According to SevenNet-l3i5 (machine-learned potential), LaSi₂TaO₈ in I4̄m2, tetragonal has a bulk modulus of 172 GPa.

According to BLYP, α-gallium sesquioxide in R3̄c, rhombohedral (remark: doubtful: it includes the strain energy of another functional's geometry) has a formation energy of -1.84 eV/atom. As measured, Ga2O3 (C2/m) has a formation enthalpy of -256 kcal/mol.

At the PBEsol level, Ag2InGe in Fm-3m shows a density of states within about 0.2 eV of the Fermi level of 0.479 states/eV per atom, a mean Fermi velocity of 9.388 10⁵ m/s, an elastic constant C11 of 75.37 GPa, an elastic constant C12 of 89.83 GPa and an elastic constant C44 of 8.46 GPa.

At the GFN1-xTB (tight binding) level, WZ indium monophosphide shows a volume of 26.7 Å³/atom. Experiment gives InP (F-43m) a volume of 25.27 Å³/atom (diffraction).

According to MACE-MPA-0+D3(BJ) (machine-learned potential), AlB₃N₄ in Pmm2, orthorhombic (1.5 GPa) has a volume of 9.8 Å³/atom.

At the PBE+D3(BJ) level, VSnS₂Se₂ in P3m1, trigonal ((0001) plane strained biaxially by +2%) shows a lattice constant a of 3.620 Å, a lattice constant c of 11.54 Å, a density of 4.969 g/cm³, a mean distance to the nearest neighbour of 2.536 Å, a shortest distance from S to its first shell of neighbours of 2.410 Å and a longest distance from S to its first shell of neighbours of 2.577 Å.

According to LDA (VWN), VPtS₂Se₂ in P2/m, monoclinic has a density of states within about 0.2 eV of the Fermi level of 0.488 states/eV per atom, a spin polarisation near the Fermi level of 65.55 % and a largest spin moment on one atom of 1.106 μB.

According to MACE-MPA-0 (machine-learned potential), Al₃N₂P in P3m1, trigonal has a lowest optical phonon at the zone centre (negative if imaginary) of 122.8 cm⁻¹.

At the WC level, SrCaO2 in P-6m2 (+1% uniaxial strain along [1-100]) (remark: doubtful) shows an electron effective mass of 0.76 m_e.

At the PBEsol level, PtCu₃Al₈ in C222, orthorhombic ((100) plane strained biaxially by -3%) shows a lattice constant a of 5.042 Å, a lattice constant b of 8.227 Å, a lattice constant c of 8.335 Å, a density of 5.778 g/cm³, a mean distance to the nearest neighbour of 2.518 Å and a shortest distance from Cu to its first shell of neighbours of 2.511 Å.

At the PBE level, an atomically thin sheet of VSSe shows a lattice constant a of 3.261 Å, a lattice constant b of 5.647 Å, a mean distance to the nearest neighbour of 2.413 Å and a height between the outermost atoms of 3.227 Å.

At the LDA level, Ge₂ZrNbO₆ in P4/mmm, tetragonal shows a density of 5.482 g/cm³, a mean distance to the nearest neighbour of 2.139 Å, a lattice constant a of 4.012 Å, a lattice constant c of 8.003 Å and a mean distance from the Nb site to its 6 nearest neighbours of 1.985 Å.

At the PBE level, SrCo₅In in R3̄m, rhombohedral shows a largest spin moment on one atom of 1.720 μB.

At the PET-OMAD-S (machine-learned potential) level, Ga5AlN6 in Cm shows a formation energy of -0.76 eV/atom.

At the PBE level, Lu₄ErV₂B₇ in Cmmm, orthorhombic shows a volume of 15.4 Å³/atom.

At the PBEsol level, In3AlGaP5 in Cm shows a theoretical smallest direct gap of 1.115 eV.

According to PBE, Pt6InAs in P4/mmm has a density of states within about 0.2 eV of the Fermi level of 0.687 states/eV per atom.

According to PBE, elemental thallium in P6₃/mmc, hexagonal ((0001) plane strained biaxially by +1%) (remark: doubtful: the k-mesh, or the interpolation on it, may be too coarse) has a lattice constant c of 5.525 Å, a density of 10.63 g/cm³, a mean distance to the nearest neighbour of 3.476 Å, a shortest distance from Tl to its first shell of neighbours of 3.476 Å and a strain normal to the (0001) plane of -0.584 %. When unstrained Tl (α, hcp, P63/mmc) is measured, a = 3.456, c = 5.524 Å and the density is 11.84 g/cm³ (X-ray).

At the PET-MAD-S 1.6 (machine-learned potential) level, Na₅LiF₆ in C2/m, monoclinic shows a formation energy of -2.98 eV/atom.

At the PBEsol level, ZrNb₃Si₄ in Pmm2, orthorhombic shows a volume of 15.9 Å³/atom.

According to LDA, CdZn3Te4 in P3m1 has an electron effective mass of 0.07 m_e.

At the PBE level, trilithium bismuthide in P6₃/mmc, hexagonal shows a bulk modulus of 26 GPa.

At the PBEsol level, Cs2AgSbCl6 double perovskite in Fm-3m (+2% biaxial strain in the (110) plane, other dimensions held) shows a mean distance to the nearest neighbour of 2.876 Å, a shortest distance from Cs to its first shell of neighbours of 3.736 Å and a longest distance from Cs to its first shell of neighbours of 3.811 Å.

According to HSE06, MoV₃O₈ in C2/m, monoclinic ((001) plane strained biaxially by -1.5%) has a largest spin moment on one atom of 1.335 μB.